Within r2SCAN, GaIn$_{2}$Y$_{6}$P$_{3}$ [C2/m] (-0.5% biaxial strain in the (010) plane) is found to have a lowest optical phonon at the zone centre (negative if imaginary) of 50.52 cm⁻¹. Within r2SCAN, BaInGaTe4 [P-42m] (remark: doubtful) is found to have a mean electronic relative permittivity of 7.226 and a long-wavelength refractive index (mean over directions) of 2.688. Within r2SCAN, CuLaCa$_{2}$ [P4mm] is found to have a resistivity from phonons at 300 K (in the basal plane) of 127.8 μΩ cm, a resistivity from phonons at 300 K (along c) of 113.4 μΩ cm, an electron-phonon coupling constant λ of 0.860 and an electrons' mean free path at 300 K of 1.672 nm. Within HSE06, LiAl3 [Cmmm] (on the lattice of ZnAl3) is found to have a theoretical band gap of 0.00 eV. Within PBEsol+D3, HgBa$_{2}$Te$_{2}$F$_{2}$ [P$\bar{4}$m2] is found to have a volume of 26.9 Å³/atom. Within HSE06, Al$_{2}$MgSrGe$_{2}$ [P$\bar{3}$m1] is found to have a density of states within about 0.2 eV of the Fermi level of 0.252 states/eV per atom. Within SOGGA11, Al$_{2}$Ag$_{4}$TiSc [P4/mmm] is found to have an energy of formation of -0.21 eV/atom. HfSr$_{2}$Te$_{4}$ [Pbam] was studied in HSE06, where its theoretical smallest direct gap equals 1.091 eV. Within MACE-MPA-0+D3(BJ) (machine-learned potential), SnIn$_{2}$ZnN$_{4}$ [I$\bar{4}$] (on the lattice of ZnGa2SnN4) (remark: without LO-TO splitting) is found to have a top optical phonon of 715 cm-1. Ga$_{2}$S$_{3}$ [I4$_{1}$md] was studied in WC (remark: doubtful: it includes the strain energy of another functional's geometry), where its energy of formation equals -0.66 eV/atom. Measurements on Ga2S3 (Cc) find a formation enthalpy of -516 kJ/mol (298 K, thermochemical tables). Within HLE16, Ca2VO3 [Immm] (+0.8% uniaxial strain along [010]) is found to have a theoretical band gap of 1.58 eV. Within r²SCAN+SOC, Si4GeSn3 [Pmm2] (+1.6% biaxial strain in the (010) plane, other dimensions held) is found to have a theoretical band gap of 0.00 eV. Mo$_{2}$CaO$_{5}$ [P2$_{1}$/m] was studied in TM, where its density of states within about 0.4 eV of the Fermi level equals 0.422 states/eV per atom. ordered Hf$_{0.5}$Ti$_{0.5}$Zn$_{2}$Al [P$\bar{6}$m2] was studied in BEEF-vdW, where its energy of formation equals -0.03 eV/atom. CuSiO3 [Pmma] (-1% biaxial strain in the (001) plane) was studied in RS-DDH (remark: not the ground state), where its net moment equals 0.20 μB/atom. ZnCd$_{3}$Mg$_{2}$S$_{6}$ [C222] was studied in GLLB-SC, where its theoretical band gap equals 3.52 eV. Co$_{2}$AgTa [P4/mmm] (on the lattice of TaAgAl2) was studied in LDA, where its density of states within about 0.2 eV of the Fermi level equals 1.097 states/eV per atom and its mean Fermi velocity equals 3.483 10⁵ m/s. Within PBEsol, In$_{2}$BaTeSe$_{3}$ [C2] (-1% biaxial strain in the (100) plane) is found to have a theoretical smallest direct gap of 1.664 eV. Ti3Al [I4/mmm] was studied in RPA@r²SCAN, where its energy relative to the P63/mmc structure equals 30.24 meV/atom. Within r²SCAN+rVV10, ordered Cd$_{0.4}$Zn$_{0.6}$S$_{0.8}$Se$_{0.2}$ [Imm2] is found to have a mean electron mass of 0.16 m_e. Ca2PI [R-3m] was studied in PET-OMAD-S (machine-learned potential) (remark: without LO-TO splitting), where its top optical phonon equals 252 cm-1. Within PBEsol, AlGa$_{7}$N$_{5}$As$_{3}$ [P3m1] (-3% biaxial strain in the (0001) plane) is found to have a lattice constant a of 6.752 Å, a lattice constant c of 5.810 Å, a density of 5.862 g/cm³, a mean distance to the nearest neighbour of 2.023 Å, a shortest distance from Al to its first shell of neighbours of 2.005 Å and a longest distance from Al to its first shell of neighbours of 2.037 Å. tetragonal YC$_{2}$ [I4/mmm] (-2% uniaxial strain along [110]) was studied in HSE06, where its volume equals 13.6 Å³/atom. In experiments on unstrained YC2 (I4/mmm), the volume is 13.95 Å³/atom (diffraction). In3AsS3 [Cm] was studied in r2SCAN, where its lattice constant a equals 13.77 Å, its lattice constant b equals 4.081 Å, its lattice constant c equals 7.133 Å, its density equals 4.348 g/cm³, its mean distance to the nearest neighbour equals 2.475 Å and its β of the conventional cell equals 100.7 °. Within CHGNet 0.3.0 (machine-learned potential), A15 SnV$_{3}$ [Pm$\bar{3}$n] (+1% biaxial strain in the (001) plane) (remark: without LO-TO splitting) is found to have a top optical phonon of 220 cm-1. MgSbTe2Br [C2/m] was studied in HSE06, where its density equals 4.928 g/cm³, its mean distance to the nearest neighbour equals 2.801 Å, its lattice constant a equals 14.40 Å, its lattice constant b equals 4.129 Å, its lattice constant c equals 10.92 Å and its β of the conventional cell equals 92.96 °. ordered Mg$_{0.4}$Cd$_{0.6}$S$_{0.6}$Se$_{0.4}$ [R3m] (+1.5% biaxial strain in the (0001) plane) was studied in r2SCAN, where its lowest optical phonon at the zone centre (negative if imaginary) equals 28.13 cm⁻¹. Within r2SCAN, InCuAg$_{2}$ [I4/mmm] (remark: doubtful) is found to have a mean Fermi velocity of 12.18 10⁵ m/s. Within r2SCAN, Pd2Ge [I4/mmm] is found to have a phonon-limited resistivity at 300 K of 7.1 μΩ cm. Cd3Be3S2Se4 [P3m1] was studied in r2SCAN, where its density equals 4.758 g/cm³, its mean distance to the nearest neighbour equals 2.310 Å, its lattice constant a equals 3.886 Å, its lattice constant c equals 19.86 Å and its mean distance from the Be site to its 4 nearest neighbours equals 2.298 Å. AlScYN$_{3}$ [P3m1] (-2% uniaxial strain along [0001]) was studied in PBEsol, where its mean transverse strain equals 0.420 %. SnPb$_{2}$MgSe$_{3}$S [Pm] was studied in HSE06, where its energy of mixing from MgPb2SnS4 and MgPb2SnSe4 in the P2/m structure equals 1.96 meV/atom.